At the DFT (r2SCAN) level, CdSbAs in #156 shows a lowest ω_opt(Γ) (< 0 if imaginary) of 88.71 1/cm.

At the revTPSS level, BiRuO3 in Pm-3m shows a R at 589 nm of 49.62 %, a n at 589 nm of 2.048, an Im(ñ) at 589 nm of 2.640, a n at 193 nm of 2.012 and an Im(ñ) at 193 nm of 2.361.

According to PBEsol+DMFT, Pb2FeTaO6 (lead iron tantalum oxide) in #25 (+2% uniaxial strain along [001], other dimensions held) (remark: not the ground state) has a calculated electronic band gap of 2.04 eV.

According to hybrid DFT (HSE06), CaAl2Te4 (calcium aluminum telluride) in #97 (+1% biaxial strain in the (110) plane) (remark: doubtful) has a hole conductivity effective mass (directional harmonic mean) of 0.483 m_e.

At the MACE-MPA-0 (machine-learned potential) level, the W-Fe-Ni compound WFe2Ni in #123 shows a volume of 11.8 Å³/atom.

According to DFT-LDA, FeMgSe in P-3m1 (remark: doubtful: it includes the strain energy of another functional's geometry) has a formation energy of -0.18 eV/atom.

According to DFT (PBEsol), the Pd-Pt-In compound PdPt3In4 in #229 (+0.75% uniaxial strain along [110]) has a volume of 17.4 Å³/atom.

At the DFT (PBEsol) level, HfSn3O8 (hafnium tin oxide) in #65 (-1.5% biaxial strain in the (100) plane) shows a volume of 12.0 Å³/atom.

At the DD-r²SCANH level, AlSeCl in Pmmn shows a calculated direct band gap of 3.000 eV.

At the WC level, SnHg2SiP4 in #82 (on the lattice of Hg2GeSiP4) shows a calculated electronic band gap of 0.77 eV.

According to PBEsol+SOC, AgRhP2O8 in #12 (+3% biaxial strain in the (001) plane) has a mean density of states in a window of roughly ±0.4 eV centred on EF of 0.530 states/eV per atom and a maximum local spin moment of 0.039 μB.

At the PET-OMat-S (machine-learned potential) level, the W-Ta-Mo-Co compound WTaMoCo5 in #8 shows a bulk modulus K of 240 GPa.

When unstrained ScGe2 (Cmcm) is measured, the band gap is 0 eV (a metal, no gap). According to HISS, ScGe2 (scandium germanide) in #63 (+3.38% shear strain between [100] and [001]) has a calculated electronic band gap of 0.00 eV.

At the DFT (PBEsol) level, K2Ti4O9 (potassium titanium oxide) in #12 (at 12 GPa) (remark: doubtful) shows a hole conductivity effective mass (directional harmonic mean) of 4.294 m_e.

At the SevenNet-l3i5 (machine-learned potential) level, CaGeSeO6 in #149 shows a lowest ω_opt(Γ) (< 0 if imaginary) of 159.6 1/cm.

According to DFT (PBEsol), the Mn-Pt compound MnPt7 in #139 (+0.5% uniaxial strain along [110]) has a volume of 14.8 Å³/atom.